DFT results

BaScRhO6 [P-31c], -3% biaxial strain in the (0001) plane, other dimensions held
functional: r2SCAN meta-GGA
density of states within about 0.4 eV of the Fermi level: 0.552 states/eV per atom
largest spin moment on one atom: 1.024 μB
mean in-plane stress, positive in tension: -7.959 GPa

HfZrV6Ge4 [Amm2], on the lattice of HfZrTi6Ge4
functional: MS-B86bl
density of states within about 0.4 eV of the Fermi level: 0.584 states/eV per atom

Ti3AlC2 [P63/mmc], -2% biaxial strain in the (11-20) plane
functional: HSE06 hybrid DFT
density of states within about 0.4 eV of the Fermi level: 0.218 states/eV per atom
energy relative to the unstrained cell: 13.33 meV/atom
mean in-plane stress, positive in tension: -8.831 GPa

NpNi₂Ge₂ [P4/mmm], under uniaxial strain of +1.5% in the [001] direction, other dimensions fixed
functional: DFT-LDA
remark: doubtful: the result may owe much to the strain of another method's geometry
density of states within about 0.4 eV of the Fermi level: 1.918 states/eV per atom

HfZr₃Pb₂As₂ [P-6m2]
functional: DFT (PBEsol)
density of states within about 0.4 eV of the Fermi level: 0.632 states/eV per atom
energy relative to the P3m1 order: -0.008 meV/atom

HfMnRhFe [F-43m]
functional: r2SCAN meta-GGA
density of states within about 0.4 eV of the Fermi level: 0.883 states/eV per atom
spin polarisation near the Fermi level: -39.68 %
largest spin moment on one atom: 3.586 μB

L21 NbCo₂Al, magnetic ordering: 120° spiral
functional: DFT-LDA
density of states within about 0.4 eV of the Fermi level: 1.081 states/eV per atom
largest spin moment on one atom: 0.351 μB
energy relative to the parallel start: 32.80 meV per Co atom
observed: NbCo2Al (Fm-3m): ordered moment = 0.67 μB (for Co)

MnPd5 [Amm2], -0.75% uniaxial strain along [100]
functional: HSE06 hybrid DFT
density of states within about 0.4 eV of the Fermi level: 0.719 states/eV per atom
spin polarisation near the Fermi level: -22.87 %

Pd₂Cu₁₃ [P-1], biaxially strained by -1.5% in the (001) plane
functional: HSE06 hybrid DFT
density of states within about 0.4 eV of the Fermi level: 0.246 states/eV per atom

Ni₉GaGe₂ [P4/mmm]
functional: r2SCAN meta-GGA
density of states within about 0.4 eV of the Fermi level: 0.623 states/eV per atom
spin polarisation near the Fermi level: -32.36 %
largest spin moment on one atom: 0.317 μB

Mg₈Pt₄Pd₂ZnAu [P2/m]
functional: DFT (PBEsol)
density of states within about 0.4 eV of the Fermi level: 0.345 states/eV per atom

La₂IrO₅ [I4/m], at 10 GPa
functional: DFT (PBEsol)
density of states within about 0.4 eV of the Fermi level: 0.520 states/eV per atom